First-principles data

We ran GGA-PBEsol on Ba2ZrTiO6 in Fm-3m (at 5 GPa) and found that its one-third of the trace of the high-frequency dielectric tensor is 5.725, its direction-averaged n(0) is 2.393 and its refractive index difference n_e − n_o is 0.000.
Measurements on PbZr0.5Ti0.5O3 (alloy, P4mm) find a refractive index of 2.54 (film, ellipsometry at 633 nm). Measurements on PbZr0.5Ti0.5O3 (perovskite, P4mm) find an electronic permittivity of 5.64 (film, spectroscopic ellipsometry). We ran GGA-PBEsol on tetragonal Pb2ZrTiO6 in I4mm (+2.4% strain along the [001] axis, no transverse cell relaxation) and found that its one-third of the trace of the high-frequency dielectric tensor is 6.659, its direction-averaged n(0) is 2.581 and its refractive index difference n_e − n_o is -0.071.
As measured, SiC (3C, F-43m) at ambient pressure has an electronic permittivity of 6.38 (infrared transmission) and a refractive index of 2.6916 (at 498 nm). As measured, SiC (hexagonal (synthetic moissanite), P63mc) at ambient pressure has a size of the birefringence of 0.043 (single crystal, at 589 nm). When 3C-SiC in F-43m (at 2 GPa) is calculated with PBEsol+D3(BJ), the one-third of the trace of the high-frequency dielectric tensor is 6.976, the direction-averaged n(0) is 2.641 and the refractive index difference n_e − n_o is 0.000.